HSE06 gives ScBiO4 (Cmmm) a calculated direct gap E_g,dir of 1.749 eV.
vdW-DF3-opt1 gives 2H-WS2 (P63/mmc) (-2% biaxial strain in the (0001) plane) a calculated direct gap E_g,dir of 2.104 eV. Experiment gives WS2 (P63/mmc) a smallest direct gap of 1.97 eV (roughly, as the A exciton's energy, at an unstated temperature, by spectroscopic ellipsometry, on exfoliated multilayer flakes).
HSE06+D3(BJ) predicts that Hg3GeO4 (No. 1) has a calculated direct gap E_g,dir of 3.523 eV, an isotropic shear modulus μ (Hill approximation) of 16.69 GPa, a Young's modulus (Voigt–Reuss–Hill average) of 43.97 GPa, a Hill-averaged Poisson ratio of 0.318, a polycrystalline longitudinal elastic wave velocity v_l of 2.683 km s⁻¹ and a v_t (polycrystal) of 1.387 km s⁻¹.
LDA gives RbC2O2 (No. 12) (in the CsC2O2 lattice) a calculated direct gap E_g,dir of 2.808 eV.
TPSS gives monoclinic NaN3 a calculated direct gap E_g,dir of 4.645 eV.
GW (G₀W₀@r2SCAN) predicts that Ca2NH (No. 164) has a calculated direct gap E_g,dir of 2.761 eV.
evGW@r2SCAN gives Ba2H3Br (No. 164) (shear strain of +1.5% between the [11-20] and [1-100] directions) a calculated direct gap E_g,dir of 4.845 eV.
PBEsol gives Au2CdI4 (I-42m) (on the lattice of Ag2CdI4) a calculated direct gap E_g,dir of 0.764 eV.
DD-RSH-CAM gives ordered Sn0.125Si0.875C (No. 115) a calculated direct gap E_g,dir of 2.150 eV.
r2SCAN gives MgHfIrTl (No. 216) (in the MgHfIrAl lattice) a calculated direct gap E_g,dir of 1.497 eV.
GLLB-SC gives CuZn2GaTe4 (No. 121) (biaxial ε_∥ = -0.8%, (100) plane) a calculated direct gap E_g,dir of 1.359 eV.
HSE06+D3 predicts that Mg2Ga2S3Te2 (No. 164) (in the Mg2Al2S3Te2 lattice) has a calculated direct gap E_g,dir of 2.932 eV.
HSE06 predicts that TiMnIrSn (No. 216) has a calculated direct gap E_g,dir of 1.821 eV.
RS-DDH gives AgBC4N4 (No. 215) (+1.5% [111] uniaxial strain) a calculated direct gap E_g,dir of 8.226 eV.
LDA predicts that Li2TlAsBr6 (No. 148) has a calculated direct gap E_g,dir of 2.168 eV.
HSE06 gives ordered BaScAgSe0.5S2.5 (No. 8) a calculated direct gap E_g,dir of 1.605 eV.